Simulation summary

DFT-HSE06 predicts that ZrMo3CN3 (P3m1) (remark: doubtful: it includes the strain energy of another functional's geometry) has a formation energy from the elements of -0.53 eV atom⁻¹. r2SCAN+D3(BJ)-ATM gives LuScSe2O6F2 (Pm) (remark: doubtful: it includes the strain energy of another functional's geometry) a formation energy from the elements of -2.51 eV atom⁻¹. rMS-RPBEl predicts that the yttrium silver telluride YAgTe2 (P2/m) has a formation energy from the elements of -0.97 eV atom⁻¹. PET-OMAD-S (machine-learned potential) gives MgLa2Y (P4/mmm) (remark: doubtful: it relaxed to a cell whose proportions differ from the given one's by over 8%) a formation energy from the elements of 0.02 eV atom⁻¹. DFT-PBEsol gives the Mg-La-Ga compound MgLaGa2 (P4/mmm) a formation energy from the elements of -0.40 eV atom⁻¹. rMS-RPBEl predicts that InGa2 (I4/mmm) (remark: doubtful: it includes the strain energy of another functional's geometry) has a formation energy from the elements of 0.03 eV atom⁻¹. DFT (LDA) gives AgZrPO5 (C2/c) (remark: doubtful: it includes the strain energy of another functional's geometry) a formation energy from the elements of -2.61 eV atom⁻¹. DFT-r2SCAN gives ordered In0.5Ga0.5S (I4/mcm) a formation energy from the elements of -0.67 eV atom⁻¹. DFT-r2SCAN gives the Ag-Pd-Sn compound Ag5PdSn2 (I4/mmm) a formation energy from the elements of -0.04 eV atom⁻¹. r2SCAN+SOC gives KAg4NBr2 (R-3m) (remark: doubtful: it includes the strain energy of another functional's geometry) a formation energy from the elements of -0.13 eV atom⁻¹. mBEEF predicts that LuScIn2N4 (P2/m) has a formation energy from the elements of -0.88 eV atom⁻¹. DFT-PBEsol predicts that the Sc-Li-Mg compound Sc8LiMg3 (Cm) has a formation energy from the elements of 0.01 eV atom⁻¹. DFT-PBEsol predicts that antifluorite lithium sulphide has a formation energy from the elements of -1.37 eV atom⁻¹. When it is measured, the formation enthalpy is -441.4 kJ/mol (298 K). DFT-HSE06 gives Hf3Ru2Ir (P4/mmm) (remark: doubtful: it includes the strain energy of another functional's geometry) a formation energy from the elements of -1.00 eV atom⁻¹. DFT-HSE06 predicts that the beryllium copper gallium selenide BeCuGaSe3 (Cm) has a formation energy from the elements of -0.71 eV atom⁻¹. DFT-HSE06 predicts that Rb3K2AgBi2 (R-3m) has a formation energy from the elements of -0.41 eV atom⁻¹. DFT-r2SCAN gives BaAl2Se4 (Cccm) a formation energy from the elements of -1.53 eV atom⁻¹. rMS-RPBEl gives the Ca-Mg-In compound CaMgIn (I4/mmm) a formation energy from the elements of -0.31 eV atom⁻¹. SevenNet-l3i5 (machine-learned potential) predicts that Sr3TiSn2O9 (P-3m1) has a formation energy from the elements of -2.50 eV atom⁻¹. RPA@r2SCAN gives MgHfIrZn (F-43m) a formation energy from the elements of -0.48 eV atom⁻¹. DFT-HSE06 predicts that the barium strontium gold phosphide BaSrAuP (F-43m) has a formation energy from the elements of -0.92 eV atom⁻¹. DFT (LDA) gives the barium strontium bismuth fluoride BaSrBiF (P4/nmm) a formation energy from the elements of -2.04 eV atom⁻¹. DFT-r2SCAN predicts that Mg2Ge2P3As (C2) has a formation energy from the elements of -0.39 eV atom⁻¹. WC gives the tin mercury sulfide SnHgS2 (R3m) (remark: doubtful: it includes the strain energy of another functional's geometry) a formation energy from the elements of -0.25 eV atom⁻¹. DFT-r2SCAN predicts that the lead zirconium niobium oxide Pb2ZrNbO6 (R3m) has a formation energy from the elements of -2.41 eV atom⁻¹. DFT-r2SCAN predicts that the platinum nickel silicide PtNiSi (F-43m) has a formation energy from the elements of -0.63 eV atom⁻¹. DFT-PBEsol predicts that ordered GaP0.6As0.4 (I-4m2) has a formation energy from the elements of -0.36 eV atom⁻¹. DFT-r2SCAN predicts that NiInGe (F-43m) has a formation energy from the elements of -0.13 eV atom⁻¹. DFT-r2SCAN predicts that In5P2N2Sb (Cm) has a formation energy from the elements of -0.06 eV atom⁻¹. MACE-MPA-0+D3(BJ) (machine-learned potential) predicts that the Sr-Cu-Bi compound SrCuBi (P6_3/mmc) has a formation energy from the elements of -0.52 eV atom⁻¹. mBEEF predicts that the Ca-Be compound CaBe3 (P6_3/mmc) (remark: doubtful: it includes the strain energy of another functional's geometry) has a formation energy from the elements of 0.26 eV atom⁻¹. MS1 predicts that the W-Ru compound WRu (P4/nmm) has a formation energy from the elements of 0.12 eV atom⁻¹.